DFT results

A15 Cr3Si, (110) biaxial strain, ε = -3.6% by r2SCAN -> minimum optical phonon frequency ω_min at the Γ point (imaginary modes negative) 223.9 cm^-1
Sc2MgO4 (R3m, rhombohedral) by PBEsol -> stiffness matrix element C13 90.54 GPa, stiffness matrix element C33 197.7 GPa, stiffness matrix element C44 66.93 GPa, polycrystalline Poisson's ratio ν (Hill average) 0.323, longitudinal sound velocity vl (polycrystalline) 8.110 km/s, polycrystalline transverse sound velocity 4.149 km/s
Sr4SbBiO (I4mm, tetragonal) by PET-MAD-S 1.6 (machine-learned potential) -> minimum optical phonon frequency ω_min at the Γ point (imaginary modes negative) 60.60 cm^-1, average lattice thermal conductivity at room temperature 2.201 W m-1 K-1, lattice thermal conductivity perpendicular to the c axis at room temperature 2.713 W m-1 K-1, lattice thermal conductivity in the c direction at room temperature 1.177 W m-1 K-1, average lattice thermal conductivity of the isotopically pure crystal at room temperature 2.206 W m-1 K-1
MoPd2 (Cmcm, orthorhombic) by PBEsol -> density of states within about 0.2 eV of the Fermi energy 0.544 states/eV per atom, Drude plasma energy ħω_p averaged over directions 4.271 eV, ρ × λ (directional average) 12.00 10⁻¹⁶ Ω m²
CaMnSi2O6 (R-3, rhombohedral), -2% uniaxial strain parallel to [11-20] by r2SCAN+rVV10 -> magnetic moment 0.50 μB/atom
AgZn2GaSe4 (I-42m, tetragonal), +2.4% uniaxial strain parallel to [110] by Hartree-Fock -> minimum optical phonon frequency ω_min at the Γ point (imaginary modes negative) 55.99 cm^-1
chalcopyrite CuGaSe2 (I-42d), +2.25% biaxial strain in the (110) plane by optB88-vdW -> average volume per atom 23.3 Å³ per atom; vs measured: unstrained CuGaSe2 (I-42d): volume = 21.76 Å³/atom (293 K, diffraction)
CoMoN2 (P63mc, hexagonal) by r2SCAN (remark: doubtful) -> average volume per atom 10.3 Å³ per atom
SrNiAu2 (R3m, rhombohedral) by PBEsol -> elastic-constant Debye temperature TD 181.8 K
SrCa2F6 (P-31m, trigonal), (0001) biaxial strain, ε = -0.8% by PBEsol -> minimum optical phonon frequency ω_min at the Γ point (imaginary modes negative) 78.64 cm^-1
L10 MnPd (P4/mmm, tetragonal) by r2SCAN -> average volume per atom 14.9 Å³ per atom; vs measured: volume = 14.84 Å³/atom (diffraction)
SrCu2Ga3 (P6/mmm) by PBEsol -> stiffness matrix element C33 176.6 GPa, stiffness matrix element C44 57.76 GPa, Drude plasma energy ħω_p averaged over directions 6.018 eV, unscreened plasma energy in the basal plane 6.006 eV, ħω_p,c 6.042 eV, ρ × λ (directional average) 13.06 10⁻¹⁶ Ω m²
Sn2TaSe4Te2 (C2/m, monoclinic) by r2SCAN -> density of states within about 0.4 eV of the Fermi energy 0.356 states/eV per atom
Li2PdF3Cl (Amm2, orthorhombic) by r2SCAN -> minimum optical phonon frequency ω_min at the Γ point (imaginary modes negative) -101.6 cm^-1
Zr2Zn2GaSn (P-6m2, hexagonal) by HSE06 -> enthalpy of formation -0.42 eV per atom
Ta2O5 (Pmmn, orthorhombic), +3% uniaxial strain parallel to [010] by GW (G0W0 from r2SCAN) -> calculated band-gap energy 3.69 eV; vs measured: unstrained Ta2O5 (phase not stated): band gap = 4.0 eV